Q: What does RPBE give for YGaScInN4 [Pmm2, no. 25] (remark: doubtful: it includes the strain energy of another functional's geometry)?
A: The E_f is -0.61 eV/atom.

Q: What does DFT (r2SCAN) give for TiVGe2Si2 [C2, no. 5] (remark: doubtful: it includes the strain energy of another functional's geometry)?
A: The E_f is -0.32 eV/atom.

Task: estimate the DFT (PBEsol) result for Mo3InSe3 (molybdenum indium selenide) [P63/m, no. 176].
Answer: E_f -0.44 eV/atom

Task: estimate the DFT (PBE) result for V4Co4Sn3Si (vanadium cobalt tin silicide) [P-43m, no. 215].
Answer: E_f -0.22 eV/atom

Task: estimate the MACE-MPA-0+D3(BJ) (machine-learned potential) result for In3Ga3As2Sb4 [Cm].
Answer: E_f -0.11 eV/atom

Q: What does DFT (PBEsol) give for TiMoWNiGe8 [Pm, no. 6]?
A: The E_f is -0.17 eV/atom.

Q: What does PET-OMat-S (machine-learned potential) give for a nanosheet of Pb3SiC2 [P3m1, no. 156] (1 layer) (remark: doubtful: it includes the strain energy of another functional's geometry)?
A: The E_f is 0.81 eV/atom.

Q: What does DFT (PBEsol) give for Si3Ge3N8 [C2, no. 5] (remark: doubtful: it includes the strain energy of another functional's geometry)?
A: The E_f is -0.59 eV/atom.

Task: estimate the MACE-MPA-0 (machine-learned potential) result for Na2GeO3 [Cmc21, no. 36].
Answer: E_f -1.93 eV/atom

Task: estimate the PET-OMat-S (machine-learned potential) result for Hf5CP2N2 [Cm, no. 8].
Answer: E_f -1.23 eV/atom

When GeTe (R3m) is measured, the formation enthalpy is -49.5 kJ/mol (powder, 298 K).
Task: estimate the PET-OMat-S (machine-learned potential) result for GeTe [P4/nmm, no. 129].
Answer: E_f -0.08 eV/atom

Task: estimate the MACE-MPA-0 (machine-learned potential) result for a sheet of B2O3 [R-3c] (1 layer) (remark: doubtful: it includes the strain energy of another functional's geometry).
Answer: E_f -2.50 eV/atom

Task: estimate the rev-vdW-DF2 result for SnGeSSe [P21/m].
Answer: E_f -0.43 eV/atom

Task: estimate the DFT (PBEsol) result for BaSrTiSnO6 [Pmmm].
Answer: E_f -2.77 eV/atom

Task: estimate the PET-OMat-S (machine-learned potential) result for In5AlAs4P2 [Pmm2, no. 25].
Answer: E_f -0.27 eV/atom

Q: What does DFT-LDA give for NaLiTaVO6 [R3, no. 146]?
A: The E_f is -2.78 eV/atom.

Task: estimate the MACE-MPA-0+D3(BJ) (machine-learned potential) result for CdTl2In2As4Se [R3m].
Answer: E_f -0.11 eV/atom

Task: estimate the DFT (r2SCAN) result for the Ni-Cu compound Ni2Cu3 [C2/m, no. 12].
Answer: E_f 0.04 eV/atom

Experimentally, Pd3Fe (Pm-3m) has a formation enthalpy of -63.99 kJ/mol, or -0.1658 eV/atom (high-temperature direct synthesis calorimetry).
Task: estimate the MACE-MPA-0 (machine-learned potential) result for L12 Pd3Fe [Pm-3m].
Answer: E_f -0.10 eV/atom

Q: What does MACE-MPA-0 (machine-learned potential) give for Pd2GaSb (palladium gallium antimonide) [Pmn21, no. 31]?
A: The E_f is -0.52 eV/atom.

Task: estimate the DFT (PBEsol) result for SnSiO4 [F222, no. 22] (remark: doubtful: it includes the strain energy of another functional's geometry).
Answer: E_f -2.02 eV/atom

Q: What does SevenNet-l3i5 (machine-learned potential) give for InGa5PSb5 [Pmm2]?
A: The E_f is -0.14 eV/atom.

Q: What does DFT (PBE) give for a nanosheet of In4Ga4Se3STe4?
A: The E_f is -0.45 eV/atom.

Task: estimate the DFT-LDA result for TiMoSi4 (titanium molybdenum silicide) [F222, no. 22].
Answer: E_f -0.60 eV/atom

Q: What does r²SCAN+rVV10 give for Sr3TaNb2O9 [P-3m1]?
A: The E_f is -3.17 eV/atom.

Task: estimate the DFT (PBEsol) result for Ni4ZnCdO8 (nickel zinc cadmium oxide) [I-4, no. 82].
Answer: E_f -0.95 eV/atom

Measurements on RuSb2 (Pnnm) find a formation enthalpy of -50.39 kJ/mol (powder, high-temperature direct synthesis calorimetry).
Q: What does LAK give for marcasite-type RuSb2 (remark: doubtful: it includes the strain energy of another functional's geometry)?
A: The E_f is -0.24 eV/atom.

Task: estimate the DFT (PBE) result for YScInAlO6 [R3, no. 146].
Answer: E_f -2.82 eV/atom

Task: estimate the DFT (PBE) result for LaYTaNbO8 [P2, no. 3] (remark: doubtful: it includes the strain energy of another functional's geometry).
Answer: E_f -3.22 eV/atom

Task: estimate the DFT-LDA result for Ni2GeSi [Pmc21, no. 26].
Answer: E_f -0.48 eV/atom

Q: What does DFT (PBE) give for the Mo-Ni compound Mo3Ni [Pm-3m, no. 221] (remark: doubtful: it includes the strain energy of another functional's geometry)?
A: The E_f is 0.12 eV/atom.

Experiment gives ZnSiP2 (I-42d) a formation enthalpy of -0.321 eV/atom.
Task: estimate the DFT (PBEsol) result for ZnSiP2 [R3m, no. 160].
Answer: E_f -0.20 eV/atom